Calculations on C54 TiSi2 (Fddd) with r²SCAN+rVV10 yield an elastic constant C33 of 435 GPa, an elastic constant C44 of 79.3 GPa and an elastic constant C66 of 125 GPa.

With revPBE, we obtain for perovskite KMgF3 (Pm-3m) an elastic constant C33 of 103 GPa, an elastic constant C44 of 41.3 GPa and an elastic constant C66 of 41.3 GPa. Experimentally, KMgF3 (Pm-3m) has a C44 of 49.83 GPa.

With LAK, we obtain for Ti₂GeC MAX phase an elastic constant C33 of 312 GPa, an elastic constant C44 of 128 GPa and an elastic constant C66 of 111 GPa.

With BEEF-vdW, we obtain for KI (Fm3̄m, No. 225) an elastic constant C33 of 27.0 GPa, an elastic constant C44 of 4.1 GPa and an elastic constant C66 of 4.1 GPa. Experiment gives it a C44 of 3.68 GPa (NaCl structure, single crystal, 4.2 K, adiabatic).

With vdW-DF3-opt2, we obtain for mullite-type Ga₄Bi₂O₉ an elastic constant C33 of 201 GPa, an elastic constant C44 of 61.4 GPa and an elastic constant C66 of 70.1 GPa.

Calculations on WB4 (P63/mmc) with rev-vdW-DF2 yield an elastic constant C33 of 969 GPa, an elastic constant C44 of 150 GPa and an elastic constant C66 of 217 GPa.

With r²SCANh, we obtain for TaGa₃Ca₃Si₂O₁₄ (P321, No. 150) an elastic constant C33 of 235 GPa, an elastic constant C44 of 34.2 GPa and an elastic constant C66 of 42.5 GPa. As measured, TaGa3Ca3Si2O14 (P321) has a C33 of 218.3 GPa (4.2 K, ultrasonic pulse-echo), a C44 of 41.7 GPa (296 K, at constant electric field) and a C66 of 44.2 GPa (langasite type, single crystal, 298 K, resonance-antiresonance).

With r²SCANh, we obtain for rocksalt RbI an elastic constant C33 of 27.3 GPa, an elastic constant C44 of 3.0 GPa and an elastic constant C66 of 3.0 GPa. In experiments on RbI (Fm-3m), the C44 is 2.81 GPa (rock salt, single crystal).

Calculations on Cr₂CdSe₄ spinel with PBE0 yield an elastic constant C33 of 100 GPa, an elastic constant C44 of 39.1 GPa and an elastic constant C66 of 39.1 GPa.

Calculations on schreibersite (Fe₃P) with PBE+U yield an elastic constant C33 of 168 GPa, an elastic constant C44 of 33.2 GPa and an elastic constant C66 of 35.3 GPa.

Calculations on rocksalt NaF (Fm3̄m, No. 225) with DFT (PBEsol) yield an elastic constant C33 of 102 GPa, an elastic constant C44 of 27.2 GPa and an elastic constant C66 of 27.2 GPa. In the lab, it shows a C44 of 28.1 GPa (rocksalt).

Calculations on cubic perovskite PbCsCl₃ with revPBE+D3 yield an elastic constant C33 of 51.8 GPa, an elastic constant C44 of 5.5 GPa and an elastic constant C66 of 5.5 GPa. As measured, it has a C44 of 5.04 GPa (by ultrasound).

With optB86b-vdW, we obtain for Cs2CuCl4 (Pnma) an elastic constant C33 of 27.7 GPa, an elastic constant C44 of 2.2 GPa and an elastic constant C66 of 4.4 GPa.

With DFT-LDA, we obtain for MgCu2-type Al₂Gd an elastic constant C33 of 180 GPa, an elastic constant C44 of 64.9 GPa and an elastic constant C66 of 64.9 GPa. In experiments on it, the C44 is 64.61 GPa (4 K, measured elastic constants).

Calculations on akimotoite (MgSiO3) (R-3) with r²SCAN+rVV10 yield an elastic constant C33 of 382 GPa, an elastic constant C44 of 112 GPa and an elastic constant C66 of 158 GPa. Experimentally, it has a C33 of 382 GPa (ilmenite structure, 298 K), a C44 of 106 GPa (ilmenite, single crystal) and a C66 of 152 GPa (ilmenite, single crystal).

With RPBE, we obtain for CaB₃O₃(OH)₅·4H₂O (P2₁/c, No. 14) (remark: it relaxed far from the starting structure) an elastic constant C33 of 29.0 GPa, an elastic constant C44 of 8.0 GPa and an elastic constant C66 of 10.1 GPa.

With HSE06 hybrid DFT, we obtain for scheelite-type WPbO₄ (I4₁/a, No. 88) an elastic constant C33 of 93.2 GPa, an elastic constant C44 of 23.4 GPa and an elastic constant C66 of 36.0 GPa.

Calculations on rhodochrosite (MnCO₃) with r²SCAN+D4 yield an elastic constant C33 of 128 GPa, an elastic constant C44 of 43.5 GPa and an elastic constant C66 of 62.9 GPa. As measured, it has a C33 of 133 GPa (Brillouin scattering), a C44 of 44.5 GPa (Brillouin scattering) and a C66 of 66 GPa (Brillouin scattering).

With LAK, we obtain for pyrochlore Y2Ti2O7 (Fd-3m) an elastic constant C33 of 357 GPa, an elastic constant C44 of 103 GPa and an elastic constant C66 of 103 GPa. Experimentally, it has a C44 of 97.2 GPa (at room temperature, by resonant ultrasound spectroscopy, on a single crystal).

With optB88-vdW, we obtain for LaB₆ (Pm3̄m, No. 221) an elastic constant C33 of 468 GPa, an elastic constant C44 of 91.2 GPa and an elastic constant C66 of 91.2 GPa. As measured, it has a C44 of 84 GPa (single crystal, 200 K, ultrasonic).

With PBE+D3, we obtain for rocksalt YbS (Fm3̄m, No. 225) an elastic constant C33 of 193 GPa, an elastic constant C44 of 39.5 GPa and an elastic constant C66 of 39.5 GPa.

With optB88-vdW, we obtain for 1T-VSe2 (P-3m1) an elastic constant C33 of 40.3 GPa, an elastic constant C44 of 13.8 GPa and an elastic constant C66 of 48.3 GPa.

Calculations on cubic InAs (F4̄3m, No. 216) with optB86b-vdW yield an elastic constant C33 of 73.8 GPa, an elastic constant C44 of 33.7 GPa and an elastic constant C66 of 33.7 GPa. Experiment gives it a C44 of 39.59 GPa (zincblende, 298 K, n-type, ultrasound).

Calculations on Al₂Mn₃Si₃O₁₂ (Ia3̄d, No. 230) with HSEsol yield an elastic constant C33 of 318 GPa, an elastic constant C44 of 94.0 GPa and an elastic constant C66 of 94.0 GPa. Measurements on it find a C44 of 95.2 GPa (spessartite, garnet, single crystal, 298 K, 95 mol% spessartite).

Calculations on BiCuOSe (P4/nmm) with HSE06 hybrid DFT yield an elastic constant C33 of 108 GPa, an elastic constant C44 of 30.7 GPa and an elastic constant C66 of 48.7 GPa.

Calculations on Nb (Im-3m) with DFT (PBEsol) yield an elastic constant C33 of 265 GPa, an elastic constant C44 of 15.7 GPa and an elastic constant C66 of 15.7 GPa. In experiments on Nb (Im-3m), the C44 is 28.7 GPa (single crystal, 300 K).

With AM05, we obtain for CdSb-type ZnSb an elastic constant C33 of 94.4 GPa, an elastic constant C44 of 20.1 GPa and an elastic constant C66 of 33.6 GPa.

With PBE+D3, we obtain for monoclinic CsH₂PO₄ (P2₁/m, No. 11) an elastic constant C33 of 35.8 GPa, an elastic constant C44 of 9.4 GPa and an elastic constant C66 of 7.4 GPa.

With r²SCAN0, we obtain for K2NiF4-type RuSr₂O₄ an elastic constant C33 of 276 GPa, an elastic constant C44 of 66.1 GPa and an elastic constant C66 of 62.0 GPa. When it is measured, the C33 is 257.2 GPa (tetragonal layered perovskite, single crystal, 4 K, resonant ultrasound spectroscopy), the C44 is 69.5 GPa (tetragonal layered perovskite, single crystal, 4 K, resonant ultrasound spectroscopy) and the C66 is 65.5 GPa (tetragonal layered perovskite, single crystal, 4 K, resonant ultrasound spectroscopy).

Calculations on AlB2-type MgB₂ (P6/mmm, No. 191) with optB88-vdW yield an elastic constant C33 of 268 GPa, an elastic constant C44 of 68.7 GPa and an elastic constant C66 of 184 GPa.

With vdW-DF2, we obtain for BiAgCs₂Cl₆ double perovskite an elastic constant C33 of 39.8 GPa, an elastic constant C44 of 7.2 GPa and an elastic constant C66 of 7.2 GPa. In the lab, BiAgCs2Cl6 (Fm-3m) shows a C44 of 8.55 GPa (single crystal, 293 K, Brillouin light scattering).

Calculations on Fe₄O₅ (Cmcm, No. 63) with HSEsol yield an elastic constant C33 of 306 GPa, an elastic constant C44 of 86.2 GPa and an elastic constant C66 of 98.5 GPa.